Calculated properties

According to HSE, O replacing N (O(N)) (site 1 of 8) in monoclinic Ge2SiN4 [Pm] (1-in-16 replacement) has a calculated largest Eg near the Fermi energy of 2.705 eV, a calculated E_LUMO − E_HOMO of 0.783 eV, a net magnetic moment of the simulation cell (spin only) of 0.981 μB and a maximum site-projected spin moment of 0.302 μB.
According to PBE+D3(BJ), NbWSSe3 [P3m1] (remark: doubtful) has an electronic density of states near the Fermi level (within about 0.4 eV) of 0.411 states/eV per atom.
According to PW91, the (010) surface plane of orthorhombic titanium niobium germanide (TiNbGe2) [Cmmm] (thickness t = 4.7 Å) has an electron work function of 3.8 eV.
According to GGA-PBE, tetragonal Cs2FI [P4/mbm] has a ΔEf of -2.1 eV per atom.
According to GGA-PBEsol, a (110)-oriented slab of RuRhAl2 intermetallic (film thickness ~10 Å) has an electronic density of states near the Fermi level (within about 0.2 eV) of 0.600 states/eV per atom.
According to PBE+D4, Cd2BiSbGa2S8 [C2] has an orientationally averaged effective hole mass (harmonic average) of 0.758 m₀.
At the GGA-PBEsol level, the (100) surface plane of tetragonal niobium titanium oxide (NbTiO4) [I-4m2] (thickness t = 3.9 Å) shows an electron work function of 4.0 eV.
According to GGA-PBEsol, a neutral F interstitial in Si5C [Imm2] (30-atom cell) has a max. displacement of host atoms of 1.011 Å.
According to r2SCAN+D3(BJ), a neutral Sn vacancy (V(Sn)) in rhombohedral ordered ZnSn0.5Ge0.5O3 [R3] (supercell size: 40 atoms) has a net magnetic moment of the simulation cell (spin only) of 4 μB and a maximum site-projected spin moment of 0.385 μB.
At the r2SCAN+D3(BJ) level, a 2D form of trigonal ordered In0.5Ga0.5S [P-3m1] (1 monolayer) shows an average nearest-neighbour interatomic distance of 2.429 Å, a thickness t measured between outermost atomic centres of 4.901 Å and an a-axis lattice constant of 3.711 Å.
At the WC level, the (110) surface of zinc-blende SnC [F-43m] (5.3 Å film, hydrogen-capped) shows an E_vac − E_CBM of 2.3 eV.
According to GGA-PBEsol, the (110) surface of Fe3Si [Fm-3m] (5.9 Å film) has a magnetic moment per atom of 1.6 μ_B/atom.
According to GGA-PBEsol, Sn replacing Sb (Sn(Sb)) (3-fold site) in a sheet of diantimony trisulfide (1-in-12 replacement) has an electron work function of 5.7 eV.
At the GGA-PBE level, a neutral Al vacancy (next to 8 Al, 1 Nb and 3 Ti) in TiNbAl6 [C2/m] (24-atom cell, from the pure elements) (remark: doubtful: it includes the strain energy of another functional's geometry) shows an E_f of 2.7 eV.
According to r²SCAN, rhombohedral caesium hexafluoroarsenate [R-3] (remark: doubtful) has an a-axis lattice constant of 7.656 Å. As measured, it has a = 7.723 Å (single crystal, single-crystal X-ray diffraction).
At the r²SCAN level, tetragonal ordered Pb2Sn0.25Si0.25Ge0.5 [I4/mmm] shows a ΔEf of 0.2 eV per atom.